Calculations on hexagonal intermetallic Tc$_{2}$RuPd (P6$_{3}$/mmc) with r2SCAN yield a volume per atom of 14.1 Å³/atom. Calculations on tetragonal InVCl$_{2}$F$_{2}$ (P4/mmm) with r2SCAN+U yield a volume per atom of 20.9 Å³/atom. With r2SCAN+rVV10, we obtain for monoclinic yttrium silver bismuth selenide (YAg$_{2}$BiSe$_{4}$) (C2/m) a volume per atom of 24.1 Å³/atom. With r2SCAN+rVV10, we obtain for tetragonal sodium cadmium chloride (Na$_{2}$CdCl$_{4}$) (I$\bar{4}$2d) a volume per atom of 24.4 Å³/atom. Calculations on K2PdSb2 (Cmcm) with r2SCAN+rVV10 yield a volume per atom of 30.4 Å³/atom. Calculations on monoclinic B$_{14}$Se$_{5}$ (C2) with r2SCAN+rVV10 yield a volume per atom of 13.0 Å³/atom. With r2SCAN+U, we obtain for cubic potassium manganese bromide (K$_{2}$MnBr$_{6}$) (Fm$\bar{3}$m) a volume per atom of 30.5 Å³/atom. Calculations on orthorhombic Rb$_{2}$RuO$_{4}$ (rubidium ruthenate(VI)) (Pnma) with r2SCAN yield a volume per atom of 19.9 Å³/atom. Calculations on tetragonal cesium iron fluoride (Cs$_{7}$Fe$_{2}$F$_{11}$) (I4/mmm) with r2SCAN+U yield a volume per atom of 21.7 Å³/atom. With r2SCAN+U, we obtain for monoclinic lithium copper vanadium fluoride (LiCuVF$_{7}$) (C2) a volume per atom of 11.2 Å³/atom. Calculations on SiO2 (P-421m) with r2SCAN yield a volume per atom of 19.4 Å³/atom. Measurements on SiO2 (P3221) find a volume of 13.03 Å³/atom (diffraction). Calculations on monoclinic AlTaP$_{2}$N$_{6}$ (C2/c) with r2SCAN yield a volume per atom of 9.8 Å³/atom.